Calculated properties

formula	symmetry	case	functional	remark	result	experimental value
SbVSe4	P-6m2	+2% biaxial strain in the (0001) plane	PBE+D2	-	density of states within about 0.2 eV of the Fermi level 0.493 states/eV per atom; spin polarisation near the Fermi level -10.78 %; largest spin moment on one atom 0.960 μB	-
zinc-blende Si0.5Ge0.5	F-43m	+5.4% shear deformation between [110] and [001]	PBE0	-	calculated smallest direct gap 2.674 eV	-
Bi2Se2Te	-	sheet, -1.6% biaxial strain in its plane	HSE06@PBE	-	calculated smallest direct gap 1.996 eV	-
magnesium lanthanum oxide MgLa2O4	I4/mmm	under uniaxial strain of +2.4% in the [110] direction, other dimensions fixed	LDA	-	calculated smallest direct gap 2.424 eV	-
ordered Sn0.1Si0.4Ge0.5	I-4m2	-	PBE	-	lowest optical phonon at the zone centre (negative if imaginary) 53.05 cm⁻¹	-
CsReSe4	I41/amd	-	HSE06	-	calculated band gap 1.08 eV	-
δ-MoN	P63mc	uniaxial [0001] strain of +1%	MACE-MPA-0 (machine-learned potential)	doubtful	volume 10.0 Å³ per atom	unstrained MoN (P63mc): volume 10.01 Å³/atom (diffraction)
tin hydride SnH2	Fm-3m	-	PBE	-	bulk modulus 38 GPa	-